Task: estimate the r²SCAN result for a 2D sheet of CdSeMoO$_{6}$.
Answer: CBM depth below vacuum 5.11 eV

Q: What does GGA-PBE give for LaB2C2 (P4/mbm) (+2% biaxial strain in the (001) plane, other dimensions held)?
A: The calculated electronic band gap is 0.00 eV.

Task: estimate the GGA-PBE result for CoNiCu (P3m1, trigonal) (uniaxial strain ∥ [11$\bar{2}$0]: -1.6%).
Answer: volume per atom 11.2 A^3/atom

Task: estimate the MS2 result for high quartz (silica) (remark: doubtful: it includes the strain energy of another functional's geometry).
Answer: energy difference ΔE with respect to the P3221 phase 9.74 meV atom⁻¹

Q: What does PBE+D3(BJ) give for CdI2-type MgI2 (P-3m1)?
A: The bulk elastic modulus is 18 GPa.

Task: estimate the MACE-MPA-0 (machine-learned potential) result for BaPd$_{2}$Bi$_{2}$ (P4/mmm, tetragonal) (remark: doubtful: it relaxed to a cell whose proportions differ from the given one's by over 8%; without LO-TO splitting).
Answer: top zone-centre optical mode 150 cm-1

Task: estimate the GGA-PBEsol result for Cd$_{2}$BeS$_{2}$Se (P3m1, trigonal).
Answer: formation energy -0.60 eV atom⁻¹

Q: What does GFN1-xTB (tight binding) give for Co$_{3}$NiSi$_{8}$ (Cmmm, orthorhombic) (+1.6% biaxial strain parallel to (001))?
A: The energy relative to the unstrained structure is 4.106 meV atom⁻¹ and the average in-plane stress (tensile positive) is 2.642 GPa.

Q: What does rigid-ion Morse (force field) give for Ba3ZrTi2O9 (P4/mmm) (-2.4% biaxial strain in the (001) plane)?
A: The energy relative to the unstrained structure is 15.68 meV atom⁻¹ and the average in-plane stress (tensile positive) is -8.107 GPa.

Task: estimate the GGA-PBE result for Nb$_{4}$CN$_{3}$ (Pm, monoclinic) (-1.5% biaxial strain parallel to (100)).
Answer: volume per atom 11.9 A^3/atom

Q: What does GGA-PBEsol give for copper(I) chloride (I4$_{1}$/amd, tetragonal) (+2.4% strain along [100], no Poisson relaxation)?
A: The average nearest-neighbor distance is 2.125 Å, the shortest Cu–neighbor distance in the first coordination shell is 2.124 Å and the longest Cu bond length in the first coordination shell is 2.125 Å.

Task: estimate the r²SCAN result for Li2TiMoO6 (P4/mmm, no. 123).
Answer: volume per atom 11.2 A^3/atom

Task: estimate the r2SCAN+SOC result for a 2D sheet of WMoS$_{3}$Te (remark: doubtful).
Answer: ionisation energy 6.01 eV

Q: What does PET-OMat-S (machine-learned potential) give for ScBiFe$_{2}$O$_{6}$ (R3, rhombohedral) (under biaxial strain of +4.5% in the (0001) plane, other dimensions fixed)?
A: The energy relative to the unstrained structure is 53.08 meV atom⁻¹ and the average in-plane stress (tensile positive) is 13.89 GPa.

Task: estimate the DFT-LDA result for MnCl3 (R3).
Answer: net magnetization 0.25 μB/atom

Task: estimate the r2SCAN+D3(BJ) result for 2H-tungsten disulfide (P6$_{3}$/mmc, hexagonal) (uniaxial strain ∥ [11$\bar{2}$0]: -1.5%) (remark: doubtful).
Answer: average electron effective mass 0.52 m0

Measurements on unstrained Si (cubic, Fd-3m) find a band gap of 1.11 eV.
Q: What does GFN1-xTB (tight binding) give for silicon clathrate VIII (uniaxial strain ∥ [001]: +2.4%)?
A: The calculated electronic band gap is 0.78 eV.

Q: What does SevenNet-0 (machine-learned potential) give for ordered Hf$_{0.5}$Zr$_{0.5}$O$_{2}$ (P$\bar{4}$m2, tetragonal) (+0.5% biaxial strain parallel to (001))?
A: The volume per atom is 11.6 A^3/atom.

In the lab, LuNiSb (F-43m) shows a volume of 20.04 Å³/atom (diffraction).
Task: estimate the PET-OMat-S (machine-learned potential) result for half-Heusler LuNiSb (F-43m).
Answer: volume per atom 20.4 A^3/atom

Q: What does vdW-DF-cx give for V$_{2}$W$_{3}$N$_{5}$ (P$\bar{6}$m2, hexagonal) (uniaxial strain ∥ [0001]: -1.2%)?
A: The electronic DOS in a window of about ±0.2 eV centered on the Fermi energy is 0.378 states/eV per atom.

Q: What does GGA-PBE give for MgCuAl$_{4}$O$_{8}$ (F$\bar{4}$3m, cubic)?
A: The calculated electronic band gap is 0.00 eV.

Task: estimate the GGA-PBE result for Ge2SbGaTe5 (P3m1) (-0.8% biaxial strain in the (0001) plane).
Answer: electronic DOS in a window of about ±0.2 eV centered on the Fermi energy 0.303 states/eV per atom

Q: What does r²SCAN give for TaMoC$_{2}$ (P4/mmm, tetragonal)?
A: The electronic DOS in a window of about ±0.2 eV centered on the Fermi energy is 0.446 states/eV per atom, the mean magnitude of the group velocity on the Fermi surface is 7.151 10⁵ m/s, the VRH shear modulus G is 195.5 GPa, the E$_{VRH}$ is 492.3 GPa, the elastic stiffness c11 is 591.1 GPa and the elastic stiffness c12 is 263.0 GPa.

Task: estimate the GGA-PBE result for Ag$_{3}$NbSe$_{4}$ (P$\bar{4}$3m, cubic).
Answer: lowest ω$_{opt}$(Γ) (< 0 if imaginary) 40.71 cm-1 and ε$_{∞}$ (isotropic average) 5.577

When Mg2Ge (Fm-3m) is measured, the density is 3.08 g/cm³ (antifluorite) and a = 6.38 Å (300 K).
Q: What does GGA-PBEsol give for antifluorite magnesium germanide (Fm$\bar{3}$m, cubic)?
A: The D$_{calc}$ is 3.124 g/cc, the average nearest-neighbor distance is 2.756 Å, the lattice parameter a is 6.364 Å and the Ge-site bond length averaged over the 8 nearest neighbours is 2.756 Å.

Q: What does Stillinger-Weber (force field) give for Hg$_{3}$ZnSe$_{2}$TeS (Pm, monoclinic) (-1% biaxial strain parallel to (001))?
A: The energy relative to the unstrained structure is 1.615 meV atom⁻¹ and the average in-plane stress (tensile positive) is -0.963 GPa.

Q: What does HSE06@PBE give for ordered Cd$_{0.75}$Zn$_{0.25}$Se (Cm, monoclinic) (-2% biaxial strain parallel to (010))?
A: The calculated electronic band gap is 1.60 eV.

Q: What does SevenNet-0 (machine-learned potential) give for Cs$_{2}$ScTa$_{2}$O$_{8}$ (P4/mmm, tetragonal) (remark: without LO-TO splitting)?
A: The top zone-centre optical mode is 842 cm-1.

Measurements on Al2Cu (I4/mcm) find a volume of 14.96 Å³/atom (diffraction).
Q: What does GGA-PBE give for Al$_{2}$Cu (Immm, orthorhombic)?
A: The volume per atom is 14.7 A^3/atom.

As measured, LiPdGaF6 (P-31c) has a = 5.057, c = 9.237 Å (single crystal, single-crystal four-circle diffractometry).
Q: What does r²SCAN give for LiPdGaF6 (P-31c)?
A: The lattice parameter a is 5.066 Å, the unit-cell edge length c is 9.166 Å, the D$_{calc}$ is 4.843 g/cc, the average nearest-neighbor distance is 1.942 Å, the shortest Li–neighbor distance in the first coordination shell is 1.985 Å and the longest Li bond length in the first coordination shell is 1.985 Å.

Q: What does GW (G0W0@PBE) give for WMoSSe$_{3}$ (P3m1, trigonal) (under biaxial strain of +2% in the (0001) plane, other dimensions fixed)?
A: The calculated electronic band gap is 1.15 eV.

When ZrSiO4 (I41/amd) at ambient pressure is measured, the volume is 10.88 Å³/atom (diffraction).
Task: estimate the GGA-PBE result for zirconium silicate (Cmmm, orthorhombic) (at p = 6 GPa).
Answer: volume per atom 10.3 A^3/atom